Calculated properties

non-SCC DFTB (tight binding) predicts that orthorhombic silicon(IV) oxide in Fddd (+1.2% uniaxial strain along [001]) has a mean atomic volume of 13.1 Å^3/atom. When unstrained SiO2 (P3221) is measured, the volume is 12.56 Å³/atom (298 K, diffraction).